Q: What does DFT (PBE) give for RuWMo2 (#225)?
A: The calculated energy gap is 0.00 eV.

Task: estimate the DFT (PBE) result for wurtzite GaN (#186).
Answer: calculated energy gap 1.73 eV
In the lab, it shows a band gap of 3.4 eV (bulk).

Task: estimate the HSE06@PBE result for beta-cristobalite SiO2 (#122) (under 8 GPa pressure).
Answer: calculated energy gap 8.46 eV
In experiments on SiO2 (amorphous, fused silica) at ambient pressure, the band gap is 9.0 eV (298 K).

Q: What does DFT (PBEsol) give for wurtzite InSb (P63mc)?
A: The calculated energy gap is 0.00 eV.
In the lab, InSb (sphalerite, F-43m) shows a band gap of 0.17 eV (300 K, direct).

Q: What does DFT-LDA give for Hf2NbCN2 (P3m1) (on the lattice of Hf2ZrCN2)?
A: The calculated energy gap is 0.00 eV.

Q: What does HSE06@PBE give for MgAl2O4 spinel (#227)?
A: The calculated energy gap is 7.06 eV.

Q: What does MS2 give for WSiC2 (#186)?
A: The calculated energy gap is 0.00 eV.

Q: What does mBJ give for scheelite-type SrMoO4?
A: The calculated energy gap is 4.37 eV.

Task: estimate the HSE06@PBE result for zinc-blende ZnSe (F-43m) (at 0.5 GPa).
Answer: calculated energy gap 2.43 eV
Experimentally, ZnSe (F-43m) at ambient pressure has a band gap of 2.8 eV (0 K).

Task: estimate the DFT (PBEsol) result for α-Zr (#194) (under 1.5 GPa pressure).
Answer: calculated energy gap 0.00 eV
When Zr (P63/mmc) at ambient pressure is measured, the band gap is 0 eV (a metal, no gap).

Q: What does DFT (PBEsol) give for AlB2-type ScB2 (shear strain of +0.75% between the [11-20] and [1-100] directions)?
A: The calculated energy gap is 0.00 eV.
In experiments on unstrained ScB2 (P6/mmm), the band gap is 0 eV (a metal, no gap).

Q: What does WC give for vacancy-ordered double perovskite Cs2TeI6 (under 1 GPa pressure)?
A: The calculated energy gap is 1.08 eV.
Experimentally, Cs2TeI6 (Fm-3m) at ambient pressure has an optical gap of 1.59 eV (UV-vis reflectance).

Q: What does r2SCAN+rVV10 give for chalcopyrite CuGaSe2?
A: The calculated energy gap is 0.55 eV.
In experiments on CuGaSe2 (I-42d), the band gap is 1.65 eV (chalcopyrite).

Q: What does DFT-LDA give for MgZn2O3 (#139)?
A: The calculated energy gap is 1.73 eV.
As measured, MgZn2O3 (alloy, P63mc) has a band gap of 3.99 eV (film, optical transmission).

Task: estimate the PBEsol+SOC result for rutile-type RhO2 ((110)-plane biaxial strain: -4.5%, cell clamped out of plane).
Answer: calculated energy gap 0.00 eV

Q: What does HSE06@PBE give for T2-MgAl2C2 (-3% [11-20] uniaxial strain)?
A: The calculated energy gap is 2.41 eV.

Task: estimate the HSEsol result for HgBe2P2 (#164).
Answer: calculated energy gap 0.00 eV

Task: estimate the WC result for wurtzite ZnTe (+0.8% [0001] uniaxial strain).
Answer: calculated energy gap 1.22 eV
Experiment gives ZnTe (P63mc) a band gap of 2.3 eV (nanostructure, micro-photoluminescence of single nanowires at room temperature).

Q: What does PBE0@PBE give for GaAl2P3 (#119) (+0.8% [001] uniaxial strain) (remark: doubtful: the k-mesh, or the interpolation on it, may be too coarse)?
A: The calculated energy gap is 2.88 eV.

Task: estimate the DFT (r2SCAN) result for vacancy-ordered double perovskite Rb2SnBr6 (Fm-3m).
Answer: calculated energy gap 1.68 eV

Task: estimate the DFT (PBEsol) result for antifluorite Rb2Se (Fm-3m).
Answer: calculated energy gap 1.81 eV

Q: What does HSE06@PBE give for cubic BAs (under 5 GPa pressure)?
A: The calculated energy gap is 1.80 eV.
In the lab, BAs (zincblende, F-43m) at ambient pressure shows a band gap of 1.82 eV.

Q: What does GW (G₀W₀@PBE) give for wurtzite ZnO (P63mc) (+2% uniaxial strain along [0001])?
A: The calculated energy gap is 1.76 eV.
In experiments on unstrained ZnO (wurtzite, P63mc), the band gap is 3.2 eV.

Q: What does DFT-LDA give for NaHg2 (#227) (keeping the NaAg2 lattice)?
A: The calculated energy gap is 0.00 eV.
In experiments on unstrained NaHg2 (hexagonal, P6/mmm), the band gap is 0 eV (a metal, no gap).